hexagonal cadmium(II) sulfide; PET-OMAD-S+D3(BJ) (machine-learned potential); elastic constant C44 12.99 GPa; Poisson's ratio (Hill average) 0.392; longitudinal speed of sound in a polycrystal 4.120 km/s; transverse speed of sound in a polycrystal 1.735 km/s; elastic Debye temperature 202.3 K; vs experiment: C44 = 14.9 GPa, Poisson's ratio = 0.38, longitudinal speed of sound = 4.5 km/s (single crystal, 300 K, piezoelectrically active mode), transverse speed of sound = 1.8 km/s (300 K), Debye temperature = 210 K (300 K)
InGaBN₃ [P3m1, No. 156]; optB88-vdW; mean electron effective mass 0.16 m_e
Pt6Si2Ge [P-6]; GGA-PBEsol; volume 15 Å³/atom
Li₂TeO₄ (lithium tellurate) [Cmcm, No. 63]; r2SCAN+D3(BJ) (remark: doubtful); hole mass (harmonic mean over directions) 2.492 m_e
tin lead germanide (SnPbGe₂) [P-4m2, No. 115], -2% axial strain in the [001] direction; GGA-PBEsol (remark: doubtful: the k-mesh, or the interpolation on it, may be too coarse); density of states at the Fermi level 0.109 states/eV per atom
rock-salt lithium bromide [Fm-3m, No. 225], +1.8% shear deformation between [001] and [110]; GGA-PBE; energy relative to the unstrained cell 0.406 meV/atom; shear stress 0.346 GPa
cesium gold indium bromide (Cs₂AuInBr₆) [Fm-3m, No. 225], lattice fixed to that of Cs₂AgInBr₆; r²SCAN; computed band gap 0.0 eV
VTa₂CN₂ [P3m1, No. 156]; MS2; density of states within about 0.2 eV of the Fermi level 0.471 states/eV per atom
layered LiRhO2 [R-3m]; GGA-PBE; elastic constant C33 149.8 GPa; elastic constant C44 30.71 GPa; Poisson's ratio (Hill average) 0.322; longitudinal speed of sound in a polycrystal 5.439 km/s; transverse speed of sound in a polycrystal 2.789 km/s; elastic Debye temperature 435.0 K
intermetallic Ag₃Cd [Pnnm, No. 58], (100) plane strained biaxially by +0.5%; GGA-PBEsol; volume 17 Å³/atom
CsCl-type PdMg; revPBE; computed band gap 0.0 eV
Ca₃BN₃ [P4/mmm, No. 123]; PET-OMat-S (machine-learned potential); volume 15 Å³/atom; vs experiment: volume = 14.78 Å³/atom (diffraction)
NiBr₂ (nickel dibromide), sheet; LDA; net magnetic moment 0.7 μB/atom
Zn₃Rb₂GeAs₄ [C222, No. 21], (001) plane strained biaxially by +1%; GGA-PBEsol; energy relative to the unstrained cell 0.503 meV/atom; mean in-plane stress, positive in tension 0.421 GPa
lithium tantalum niobium oxide (Li₂TaNbO₆) [C2, No. 5], +2.4% axial strain in the [010] direction; SevenNet-l3i5+D3(BJ) (machine-learned potential); volume 12 Å³/atom
intermetallic MnFe [P4/mmm, No. 123], +1.6% axial strain in the [001] direction; GGA-PBEsol (remark: doubtful); lattice constant a 2.410 Å; lattice constant c 3.489 Å; density 9.079 g/cm³; mean distance to the nearest neighbour 2.410 Å; shortest distance from Fe to its first shell of neighbours 2.410 Å; longest distance from Fe to its first shell of neighbours 2.439 Å